1. antifluorite Mg2Sn: PBE+D3(BJ) volume per atom 25.2 Å³ per atom; vs experiment: volume = 25.80 Å³/atom (diffraction)
2. alpha-Si3N4, +1% equibiaxial strain in (0001): PET-MAD-S 1.6 (machine-learned potential) volume per atom 10.6 Å³ per atom; vs experiment: unstrained Si3N4 (P31c): volume = 10.49 Å³/atom (diffraction)
3. CsLiMn3O6 (C2): SevenNet-0+D3(BJ) (machine-learned potential) volume per atom 13.6 Å³ per atom
4. CeAlSn (I41md), -1.6% equibiaxial strain in (001): DFT (PBEsol) volume per atom 24.4 Å³ per atom